Cs3Cu2Cl5 (Pnma): theory against experiment

### Volume
| source | value | notes |
|---|---|---|
| measured | 31.67 Å³/atom | diffraction |
| r2SCAN+rVV10 | 30.61 Å³/atom | calculated |
| r2SCAN | 32.07 Å³/atom | calculated |